DFT results

ScGe₂SbSe₅ (#156) / LDA / calculated bandgap 0.57 eV
BiSbSeTe₂, 2D slab / PBE+D3(BJ) / E_vac − E_CBM 4.49 eV
β-HgS(1 1 0) slab (#216), slab thickness = 10.4 Å / PBEsol / ionization potential (IP) 5.51 eV [experiment: HgS (phase not stated): ionisation energy = 5.9 eV (photoelectric threshold)]
rock-salt CsI, Br_I, 1 out of 16 / PBEsol / lattice parameter a 7.621 Å / avg. dopant–NN distance (6 neighbors) 3.705 Å / change in average atomic volume -0.980 %
Al₄GaAs₂P₃ (#1) / SevenNet-l3i5+D3(BJ) (machine-learned potential) / volume 21.1 A^3/atom
1T-TiTe₂ (#164), 2D slab, 2-layer / PBE / work function 4.80 eV [experiment: TiTe2 (1T-CdI2 type, P-3m1): work function = 5.5 eV ((001) face, very-low-energy electron diffraction)]
M'-TaLuO₄(0 1 0) slab, slab thickness = 10.8 Å / PBEsol / ionization potential (IP) 7.71 eV
ordered Ba₀.₅Sr₀.₅Si₂ (#119) / PBEsol / E_form -0.41 eV per atom
Au₄Ti(1 1 0) slab (#87), slab thickness = 13.7 Å / WC / electronic density of states near the Fermi level (within about 0.2 eV) 0.546 states/eV per atom
ordered Sc₀.₅Al₀.₅N (#156), C_N (next to 3 Al and 1 Sc), 1 out of 18 / PBEsol / total spin magnetic moment of the cell 0.997 μ_B / largest local spin magnetic moment μ_spin 0.321 μ_B
NaCl-type LiBr / HSE06 / calculated maximum bandgap in the neighbourhood of the Fermi energy 6.168 eV / calculated HOMO-LUMO energy gap ΔEHL 6.168 eV [experiment: band gap = 7.9 eV]
CsCl-type AlIr / LAK (remark: doubtful) / electronic density of states near the Fermi level (within about 0.4 eV) 0.214 states/eV per atom
cubic GaP(1 1 0) slab, slab thickness = 3.9 Å / revPBE / E_vac − E_CBM 3.58 eV [experiment: electron affinity = 3.74 eV ((110) face, photoemission ionisation energy less the band gap)]
AlGaInP₃ (#20) / SevenNet-l3i5 (machine-learned potential) / E_form -0.42 eV per atom
NiPtGe(0 1 0) slab (#59), slab thickness = 11.0 Å / PBEsol / work function 5.01 eV
MgZnF4 (Cmmm), neutral F vacancy (next to 2 Mg and 1 Zn), under -2% of biaxial strain in the (001) plane ({001} on the underlying tetragonal axes), 24-atom cell / PBE / average outward displacement of the defect's nearest neighbors -0.064 Å / largest host-atom relaxation distance 0.459 Å